Calculated properties

r²SCAN run on orthorhombic TiSi in #65, -3.6% [001] uniaxial strain finished: DOS within ~0.2 eV of EF = 0.547 states/eV per atom, mean magnitude of the group velocity on the Fermi surface = 4.764 10⁵ m/s
PBE+D3 run on trigonal InGaBAs3 in #156 finished: DOS within ~0.2 eV of EF = 0.051 states/eV per atom
PBE+D3(BJ) run on trigonal AuBiSe2 in #156, under 4 GPa pressure finished: DOS within ~0.2 eV of EF = 0.343 states/eV per atom
GGA-PBE run on Rh2CuAl2 in P3m1 finished: DOS within ~0.2 eV of EF = 0.371 states/eV per atom
GGA-PBE run on orthorhombic In3Sn in #65, (010) biaxial strain, ε = -0.75% finished: DOS within ~0.2 eV of EF = 0.456 states/eV per atom, mean magnitude of the group velocity on the Fermi surface = 9.754 10⁵ m/s, mean in-plane stress σ∥ (positive = tensile) = -0.555 GPa
GGA-PBE run on Hf2NbMoC4 in R3m finished: DOS within ~0.2 eV of EF = 0.325 states/eV per atom
GGA-PBEsol run on rock-salt ScN in Fm-3m, +1.5% uniaxial strain along [001], other dimensions held finished: DOS within ~0.2 eV of EF = 0.029 states/eV per atom, strain energy = 2.977 meV per atom, uniaxial stress (tension positive) = 5.833 GPa
SCAN run on AgLi2Sb in Fm-3m finished: DOS within ~0.2 eV of EF = 0.283 states/eV per atom, mean magnitude of the group velocity on the Fermi surface = 6.766 10⁵ m/s
GGA-PBE run on tetragonal TiH2 finished: DOS within ~0.2 eV of EF = 0.424 states/eV per atom, mean magnitude of the group velocity on the Fermi surface = 2.183 10⁵ m/s, directionally averaged bare plasma frequency = 3.066 eV, intraband plasma energy for polarisation parallel to the basal plane = 3.011 eV, bare c-axis plasma frequency ωp,c = 3.172 eV, (ρλ)_avg over directions = 15.01 10⁻¹⁶ Ω m²
GGA-PBE run on rock-salt VN in #225 finished: DOS within ~0.2 eV of EF = 0.851 states/eV per atom, isotropic shear modulus μ (Hill approximation) = 163.3 GPa, Hill Young's modulus EH = 418.1 GPa, elastic stiffness constant C11 = 616.0 GPa, elastic stiffness constant C12 = 167.7 GPa, elastic stiffness constant C44 = 131.8 GPa; vs observed: shear modulus 142 GPa (NaCl type), Young's modulus 357 GPa (NaCl type); VN (Fm-3m): C11 533 GPa (film, line-focus acoustic microscopy); VN (cubic, Fm-3m): C12 121 GPa (epitaxial single-crystal film on MgO(001), 1.2 um thick, SAW velocity directional variation), C44 132 GPa (epitaxial single-crystal film on MgO(001), 2.6 um thick, SAW velocity directional variation)
r²SCAN run on tetragonal SnSF2 in #123 finished: DOS within ~0.2 eV of EF = 0.737 states/eV per atom, mean magnitude of the group velocity on the Fermi surface = 1.604 10⁵ m/s, isotropic shear modulus μ (Hill approximation) = 38.15 GPa, Hill Young's modulus EH = 96.74 GPa, elastic stiffness constant C11 = 198.1 GPa, elastic stiffness constant C12 = 8.31 GPa
PW91 run on hexagonal AgCo in #187 finished: DOS within ~0.2 eV of EF = 1.036 states/eV per atom, mean magnitude of the group velocity on the Fermi surface = 3.289 10⁵ m/s, DOS spin polarization near EF = -70.33 %, max. atomic spin moment ms = 1.721 Bohr magnetons
PBE+D3(BJ) run on SnSTe in P21/m, +1% biaxial strain in the (010) plane finished: DOS within ~0.2 eV of EF = 0.240 states/eV per atom, strain energy = 0.880 meV per atom, mean in-plane stress σ∥ (positive = tensile) = 0.523 GPa
DFT-LDA run on orthorhombic Cd3PBi in #67 finished: DOS within ~0.2 eV of EF = 0.377 states/eV per atom
BLYP run on orthorhombic ZrTaTi2Si4 in #47 finished: DOS within ~0.2 eV of EF = 0.528 states/eV per atom
GGA-PBEsol run on monoclinic SnPtS2Te2 in #10, (001) biaxial strain, ε = +1.5% finished: DOS within ~0.2 eV of EF = 0.224 states/eV per atom, strain energy = 2.218 meV per atom, mean in-plane stress σ∥ (positive = tensile) = 1.092 GPa
GGA-PBEsol run on monoclinic PtNi3Ge4 in #6 finished: DOS within ~0.2 eV of EF = 0.316 states/eV per atom
r²SCAN run on Ti3ZrN2 in Amm2, at 15 GPa finished: DOS within ~0.2 eV of EF = 0.427 states/eV per atom
LAK run on body-centered cubic Mo finished: DOS within ~0.2 eV of EF = 0.533 states/eV per atom, mean magnitude of the group velocity on the Fermi surface = 8.149 10⁵ m/s, isotropic shear modulus μ (Hill approximation) = 113.0 GPa, Hill Young's modulus EH = 293.7 GPa, elastic stiffness constant C11 = 447.8 GPa, elastic stiffness constant C12 = 142.3 GPa; vs observed: shear modulus 125.6 GPa, Young's modulus 324 GPa (wire), C11 459 GPa (single crystal, 298 K), C12 163 GPa (body-centered cubic, quoted earlier experiment)
revTPSS run on orthorhombic PtPdGe2 in #26, in the PtNiGe2 lattice finished: DOS within ~0.2 eV of EF = 0.231 states/eV per atom
GGA-PBEsol run on tetragonal Sr2MnFeO6 in #123, (100) biaxial strain, ε = +1.6% finished: DOS within ~0.2 eV of EF = 0.282 states/eV per atom, max. atomic spin moment ms = 2.886 Bohr magnetons, strain energy = 5.472 meV per atom, mean in-plane stress σ∥ (positive = tensile) = 5.229 GPa
GGA-PBE run on B2 YZn in #221 finished: DOS within ~0.2 eV of EF = 1.122 states/eV per atom, mean magnitude of the group velocity on the Fermi surface = 3.097 10⁵ m/s
r²SCAN run on cubic LiIn3 in #221 (remark: doubtful) finished: DOS within ~0.2 eV of EF = 0.413 states/eV per atom, mean magnitude of the group velocity on the Fermi surface = 11.41 10⁵ m/s
revPBE run on monoclinic TiPdNi2Si4 in #6, (001) biaxial strain, ε = -1% finished: DOS within ~0.2 eV of EF = 0.598 states/eV per atom, strain energy = 1.465 meV per atom, mean in-plane stress σ∥ (positive = tensile) = -1.550 GPa